| Formula | Space group | Case | expt. | Method | Result |
|---|---|---|---|---|---|
| zinc(II) sulfide | P63mc, #186 | under biaxial strain of +0.8% in the (0001) plane | unstrained ZnS (16-layer polytype, P63mc): volume = 19.78 Å³/atom (diffraction) | PBEsol | average volume per atom 19.4 Å³ per atom |
| LiAlPtSn | F-43m, #216 | - | - | PET-MAD-S 1.6 (machine-learned potential) | compression modulus 99 GPa |